DFT results

| formula | space group | system | measured | functional | result |
|---|---|---|---|---|---|
| silver bismuth tetraiodide | No. 74 | sheared by +1.5% between the [100] and [001] axes | - | DFT-PBE | energy relative to the unstrained cell 0.115 meV/atom; shear stress 0.058 GPa |
| Cr$_2$WMoN$_4$ | No. 156 | -2% (0001) biaxial strain | - | DFT-PBE | density of states within about 0.2 eV of the Fermi level 0.536 states/eV per atom; energy relative to the unstrained cell 17.33 meV/atom; mean in-plane stress, positive in tension -15.44 GPa |
| fluorite-type copper dialuminide | - | - | CuAl2 (I4/mcm): Debye temperature = 402 K (single crystal, from elastic constants, pulse-echo-overlap elastic constants at 4.2 K) | SevenNet-0 (machine-learned potential) | longitudinal speed of sound in a polycrystal 6.010 km/s; transverse speed of sound in a polycrystal 2.766 km/s; elastic Debye temperature 368.3 K |
| ordered Hg$_{0.5}$Zn$_{0.5}$Se | No. 156 | - | - | DFT (r2SCAN) | formation energy -0.51 eV per atom |
| PdCo | No. 156 | - | PdCo (Fm-3m): saturation moment per atom = 1.16 μB (extrapolated to 0 K and infinite field, magnetic induction) | DFT (LDA) | net magnetic moment 1.03 μB per atom |
| CsCl-type MgRh | - | - | volume = 14.88 Å³/atom (diffraction) | PET-MAD-S 1.6 (machine-learned potential) | volume 14.7 Å³ per atom |
| Y$_3$ScO$_6$ | No. 146 | - | - | DFT-PBEsol | lattice constant a 5.646 Å; lattice constant c 14.69 Å; density 5.009 g/cm³; mean distance to the nearest neighbour 2.157 Å; shortest distance from O to its first shell of neighbours 2.094 Å; longest distance from O to its first shell of neighbours 2.340 Å |
| ordered MoS$_{1.5}$Se$_{0.5}$ | - | 2D sheet, isotropic in-plane strain of +2.4% | - | DFT (r2SCAN) | energy relative to the unstrained cell 16.62 meV/atom; mean in-plane stress, positive in tension 3.688 N/m |